r²SCAN run on calcium indium oxide (Ca2In2O5) in No. 46 finished: mean atomic volume = 14 Å³ per atom
PBE run on intermetallic PtCu2 in No. 164 finished: mean atomic volume = 13 Å³ per atom
PBEsol run on barium zinc oxysulfide in No. 63, -2% uniaxial strain along [100] finished: mean atomic volume = 19 Å³ per atom [lab value: unstrained BaZnOS (Cmcm): volume = 19.47 Å³/atom (240 K, diffraction)]
WC run on fluorite-type PtSn2 in No. 225 finished: mean atomic volume = 23 Å³ per atom [lab value: volume = 22.25 Å³/atom (diffraction)]
PBEsol run on GeSi3 in P3m1 finished: mean atomic volume = 21 Å³ per atom
PET-OMat-S (machine-learned potential) run on TiCo in Pm-3m, -1.5% biaxial strain in the (001) plane finished: mean atomic volume = 13 Å³ per atom
PET-MAD-S 1.6 (machine-learned potential) run on rocksalt lanthanum monophosphide finished: mean atomic volume = 27 Å³ per atom [lab value: volume = 27.18 Å³/atom (diffraction)]
PET-OMat-S (machine-learned potential) run on chalcopyrite CGSe finished: mean atomic volume = 23 Å³ per atom [lab value: volume = 21.76 Å³/atom (293 K, diffraction)]
PBE+D3(BJ) run on In2SeS in No. 187 finished: mean atomic volume = 28 Å³ per atom
PBEsol run on platinum palladium silicide (PtPdSi2) in No. 26, +3% biaxial strain in the (001) plane finished: mean atomic volume = 15 Å³ per atom
PET-OMat-S (machine-learned potential) run on NaMnAsO4 in Pnma (remark: not the ground state) finished: mean atomic volume = 13 Å³ per atom [lab value: volume = 12.76 Å³/atom (diffraction)]
PBE+D3 run on InTe in Fm-3m, at 6 GPa finished: mean atomic volume = 27 Å³ per atom [lab value: InTe (Fm-3m) at ambient pressure: volume = 29.22 Å³/atom (diffraction)]